DFT results

## cubic SbNa3
MACE-MPA-0 (machine-learned potential) results
ΔH_f: -0.4 eV/atom
lab value: SbNa3 (P63/mmc): formation enthalpy = -212.5 kJ/mol (solution calorimetry in 1 M HCl)

## HfSi6C7 in R3m
PET-OMAD-S (machine-learned potential) results
lowest optical-branch frequency at the BZ center (negative for an imaginary mode): -75.52 1/cm

## Sn5CdO6, 2D slab, constrained to the MgSn5O6 lattice
HSE06@PBE results
computed band gap: 2.3 eV

## AgW3Ta in Cm, #8, at a pressure of 2.5 GPa
r2SCAN results
cell volume per atom: 16 Å³ per atom

## YNbO4 (yttrium orthoniobate) in P-4m2, #115
GW (G0W0@PBE) results
computed minimum direct energy gap: 3.119 eV
lab value: YNbO4 (monoclinic fergusonite, C2/c): band gap = 4.56 eV (powder, 300 K, diffuse reflectance)

## Hg2TeS in Cm
r2SCAN results
ρ: 7.614 g/cm3
cell parameter a: 7.661 Å
unit cell dimension c: 7.256 Å
conventional unit cell angle β: 90.07 degrees
avg. NN distance at the Hg site (4 neighbors): 2.715 Å

## ordered GeTe0.75S0.25, 2D slab, +2.4% in-plane biaxial strain
PBE results
E_strain: 6.694 meV per atom
average in-plane stress (tensile positive): 1.010 N/m

## Sn2Se3Te, sheet, on the lattice of Pt2Se3Te
LDA results
computed band gap: 0.0 eV